Simulation summary

## sodium aluminum fluoride Na2AlF5 [Cmcm, #63]
DFT-HSE06 results
frequency of the highest optical mode at Γ calculated with the HSE06 hybrid functional, neglecting LO–TO splitting: 718 1/cm
HSE06 integrated intensity of the strongest infrared band: 472 km/mol per formula unit
summed intensity of all IR-active modes per unit volume with the HSE06 hybrid functional: 17.10 km/mol per Å³
relative contribution of the most intense peak to the total infrared intensity at the HSE06 level: 25 %

## COS [R3m]
HSE06+D3 results
frequency of the highest optical mode at Γ calculated with the HSE06 hybrid functional, neglecting LO–TO splitting: 2088 1/cm
HSE06 differential Raman cross section per unit volume of the most intense peak above 50 cm⁻¹: 784.6 10⁻⁹ per cm and steradian
area of the most intense Raman band as a percentage of the total spectral area (HSE06): 84 %
HSE06 Raman efficiency summed over all non-longitudinal modes above 50 cm⁻¹: 938.0 10⁻⁹ per cm and steradian
dominant Raman peak frequency from the HSE06 hybrid functional: 94 1/cm
experimental value: COS (R3m): highest zone-centre phonon 2004 cm⁻¹ (film, 65 K, infrared transmission at normal incidence)

## Al2SeS2 [I41md, #109]
DFT-HSE06 results
frequency of the highest optical mode at Γ calculated with the HSE06 hybrid functional, neglecting LO–TO splitting: 508 1/cm
absolute Raman efficiency of the dominant line in the 150 to 450 cm⁻¹ window at the HSE06 level: 531.3 10⁻⁹ per cm and steradian
total Raman dS/dΩ (HSE06, non-LO modes, 150–450 cm⁻¹): 860.2 10⁻⁹ per cm and steradian
integrated intensity of the strongest Raman peak between 150 and 450 cm⁻¹ relative to the whole spectrum (HSE06): 53 %
dominant Raman peak position (HSE06, 150–450 cm⁻¹ window): 285 1/cm

## copper zinc aluminum telluride CuZn2AlTe4 [I-42m, #121]
DFT-HSE06 results
frequency of the highest optical mode at Γ calculated with the HSE06 hybrid functional, neglecting LO–TO splitting: 309 1/cm
HSE06 integrated intensity of the strongest infrared band: 507 km/mol per formula unit
summed intensity of all IR-active modes per unit volume with the HSE06 hybrid functional: 6.11 km/mol per Å³
relative contribution of the most intense peak to the total infrared intensity at the HSE06 level: 37 %
frequency ω of the mode with the highest IR intensity at the HSE06 level: 309 1/cm

## CsTlHg2S4 [I222]
DFT-HSE06 results
frequency of the highest optical mode at Γ calculated with the HSE06 hybrid functional, neglecting LO–TO splitting: 361 1/cm
absolute Raman efficiency of the dominant line in the 150 to 450 cm⁻¹ window at the HSE06 level: 1752.9 10⁻⁹ per cm and steradian
total Raman dS/dΩ (HSE06, non-LO modes, 150–450 cm⁻¹): 2678.2 10⁻⁹ per cm and steradian
integrated intensity of the strongest Raman peak between 150 and 450 cm⁻¹ relative to the whole spectrum (HSE06): 44 %
dominant Raman peak position (HSE06, 150–450 cm⁻¹ window): 266 1/cm

## Sr2MnGe2O7 [P-421m]
DFT-HSE06 results
frequency of the highest optical mode at Γ calculated with the HSE06 hybrid functional, neglecting LO–TO splitting: 864 1/cm
HSE06 integrated intensity of the strongest infrared band: 1323 km/mol per formula unit
summed intensity of all IR-active modes per unit volume with the HSE06 hybrid functional: 32.30 km/mol per Å³
relative contribution of the most intense peak to the total infrared intensity at the HSE06 level: 22 %

## pyrophanite (MnTiO3) [R-3]
DFT-HSE06 results
frequency of the highest optical mode at Γ calculated with the HSE06 hybrid functional, neglecting LO–TO splitting: 699 1/cm
HSE06 integrated intensity of the strongest infrared band: 1848 km/mol per formula unit
summed intensity of all IR-active modes per unit volume with the HSE06 hybrid functional: 111.57 km/mol per Å³
relative contribution of the most intense peak to the total infrared intensity at the HSE06 level: 31 %
frequency ω of the mode with the highest IR intensity at the HSE06 level: 284 1/cm
experimental value: highest zone-centre phonon 684 cm⁻¹ (ilmenite, ceramic, 300 K, Raman spectroscopy)